Simulation summary

| crystal | symmetry | case | theory | remark | result | experiment |
|---|---|---|---|---|---|---|
| tetragonal Pd$_{4}$P | I422 | - | r2SCAN | - | formation energy from the elements -0.4 eV per atom | - |
| US₂O₉ | P1̄, triclinic | - | r²SCAN+rVV10 | - | crystal density 4.49 g/cm^3; signed distance to the hull of all other phases (positive above) -22 meV atom⁻¹; crystal binding energy relative to isolated atoms 5.15 eV per atom | - |
| CaCuP | P63/mmc | - | r²SCAN+rVV10 | - | mean atomic volume 18 Å^3/atom | - |
| crystal of GaN with magnesium doping of 10^15.5 per cm³, thermally annealed at 1100 °C following 1380 °C growth at anion share 1 under hydrogen at 10^0 bar | - | - | Our DFT code (r²SCAN) | hydrogen from H2 or its compound with the anion, whichever gives it the lower chemical potential | Fermi level at room temperature 0.273 eV; acceptor ionization energy 0.218 eV | - |
| Hf9Pb4C6 | P-3m1 | (0001) surface | r²SCAN+rVV10 | - | vacuum work function 4.9 eV | - |
| triclinic Al$_{2}$Na$_{2}$Si$_{3}$O$_{10}$ | P-1 | - | HSE06 | - | computed minimum direct energy gap 6.79 eV | - |
| H\|Si2\|H with 14×10¹² holes per cm² | - | - | Our DFT code (LDA, charged gate) | - | electric-field-induced band gap shift -5 meV; CET 1.69 nm | - |
| orthorhombic CoB | Cmcm | (010) surface plane | PET-MAD, on a structure that it relaxed and DFT didn't | - | Cl adsorption energy from a machine-learned potential (structure relaxed with the same potential) -0.99 eV; OH adsorption energy from relaxation with a machine-learned potential 0.10 eV; chlorine adsorption energy minus OH adsorption energy, relaxed and evaluated with a machine-learning interatomic potential -1.10 eV | - |
| hexagonal BeCsPO$_{4}$ | P6$_{3}$mc | - | HSE06 | - | computed minimum direct energy gap 7.36 eV | - |
| trigonal Pb$_{3}$Rh$_{2}$ | P-3m1 | - | r²SCAN+rVV10 | - | crystal density 12.71 g/cm^3; crystal binding energy relative to isolated atoms 4.23 eV per atom; total density of states (TDOS) at E$_{F}$ 0.577 per eV per atom | - |
| orthorhombic ZnBaBr$_{4}$ | Pnna | - | r²SCAN+U, scaled to measurement | - | Mn²⁺ emission energy (r2SCAN+U) 2.34 eV | - |
| rhombohedral Th$_{4}$LiSb$_{2}$Te$_{3}$ | R-3m | compare: mixture | PBEsol | - | PBEsol band gap 0.00 eV | - |
| orthorhombic PtBa | Cmcm | - | r2SCAN | - | mean atomic volume 30 Å^3/atom | PtBa (P63/mmc): volume = 30.01 Å³/atom (293 K, diffraction) |
| GaIn3P2Sb2 on InAs at +0.8% strain, cation first | - | - | VASP (LAK) | positive if it keeps its carrier in the second material | valence-band discontinuity ΔE$_{V}$ -0.442 eV; offset between the conduction band minima 0.207 eV | - |
| orthorhombic YPS | Pnma | - | r2SCAN | - | net magnetic moment μ 0.0 μ_B/atom | - |
| PdZr2SnTe2 | P-4m2 | - | a learned potential, on slabs that it relaxed and DFT didn't | - | average surface energy of the equilibrium crystal shape from slabs relaxed with a machine-learned potential rather than DFT 0.92 J/m²; Wulff area fraction of the main facet family from slabs relaxed with a machine-learning potential but not with DFT 39 %; Wulff shape flatness (MLIP-relaxed slabs, no DFT relaxation) 1.56; Wulff shape elongation (MLIP-relaxed slabs, no DFT relaxation) 1; sphericity Ψ of the Wulff construction from slabs optimized with a machine-learned interatomic potential and not with DFT 0.88 | - |